Calculated properties

## rhombohedral ordered Ta0.5Nb0.5Co2 (space group #166), under uniaxial strain of -2% in the [1-100] direction
GGA-PBEsol results
density of states within about 0.4 eV of the Fermi level: 1.446 states/eV per atom
spin polarisation near the Fermi level: -1.93 %
largest spin moment on one atom: 0.114 μB
energy relative to the unstrained cell: 5.815 meV/atom
uniaxial stress, positive in tension: -7.532 GPa

## β-diniobium nitride, -1.2% (0001) biaxial strain
PET-OMAD-S (machine-learned potential) results
energy relative to the unstrained cell: 3.930 meV/atom
mean in-plane stress, positive in tension: -4.035 GPa

## trigonal Hf6CN5 (space group #164), under uniaxial strain of +0.5% in the [1-100] direction
DFT-LDA results
theoretical band gap: 0.00 eV

## GeSi4C5 (space group R3m)
WC results
hole mass (harmonic mean over directions): 0.519 m_e

## trigonal NbSi5C6 (space group #156)
GFN1-xTB (tight binding) results
density of states within about 0.4 eV of the Fermi level: 0.306 states/eV per atom

## BiSbSeTe2, two-dimensional crystal, uniaxial strain ε_xx = -3%, x ∥ shortest lattice vector
GGA-PBE results
electron affinity: 4.22 eV

## orthorhombic TiNbO4 (space group #29)
GGA-PBEsol results
net moment: 0.11 μB per atom

## wurtzite indium phosphide, under uniaxial strain of +1.5% in the [0001] direction
r²SCAN results
mean electron mass: 0.08 electron masses
experiment: InP (P63mc): electron mass 0.078 m_e (nanostructure, along c, magneto-photoluminescence up to 29 T)

## YBaCuFeO5 (space group P4mm)
rSCAN results
net moment: 0.54 μB per atom

## δ-HAlO2 (space group #31), at 5 gigapascals
PBE+D3 results
volume: 6.9 Å³ per atom
experiment: HAlO2 (Pmn21) at ambient pressure: volume 7.05 Å³/atom (diffraction)

## molybdenum diselenide (MoSe2), two-dimensional crystal
HSE results
theoretical smallest direct gap: 2.059 eV

## orthorhombic Rb2NiV2O7 (space group #18)
PBE+U results
energy of formation: -2.23 eV per atom

## orthorhombic Ta4Nb4SiCN4 (space group #21)
MACE-MPA-0 (machine-learned potential) results
energy of formation: -0.62 eV per atom

## trigonal YSc2N3 (space group #164)
GGA-PBE results
lattice constant a: 3.291 Å
lattice constant c: 8.051 Å
density: 4.857 g/cm³
mean distance to the nearest neighbour: 2.311 Å
shortest distance from Y to its first shell of neighbours: 2.388 Å
longest distance from Y to its first shell of neighbours: 2.388 Å

## monoclinic K2Ni2Ta4O13 (space group #12)
PBE+U results
net moment: 0.19 μB per atom

## LiCrAs2O7 (space group C2)
r²SCAN results
largest spin moment on one atom: 2.850 μB